First-principles data

We ran r2SCAN+rVV10 on CsCuTeS$_{3}$ in P2$_{1}$3, #198 and found that its B$_{0}$ is 6 GPa.
We ran r2SCAN on tetragonal CrB in I4$_{1}$/amd, #141 and found that its B$_{0}$ is 272 GPa. When CrB (Cmcm) is measured, the bulk modulus is 269 GPa (powder, X-ray diffraction under hydrostatic compression).
We ran r2SCAN on Mg$_{3}$IrO$_{6}$ in P$\bar{3}$1c, #163 and found that its B$_{0}$ is 152 GPa.
When Ni2HfO5 in R32 is calculated with r2SCAN+U, the B$_{0}$ is 130 GPa.
When Ti$_{4}$Mn$_{6}$GeSi in P$\bar{3}$m1, #164 is calculated with PBEsol, the B$_{0}$ is 222 GPa.
When CaMoN$_{3}$ in C2/m, #12 is calculated with r2SCAN, the B$_{0}$ is 113 GPa.
We ran r2SCAN on Ti$_{7}$WCo$_{16}$Si$_{8}$ in Fm$\bar{3}$m, #225 and found that its B$_{0}$ is 222 GPa.
We ran PBEsol on Fe$_{3}$Zn$_{3}$C in Pbcm, #57 and found that its B$_{0}$ is 170 GPa.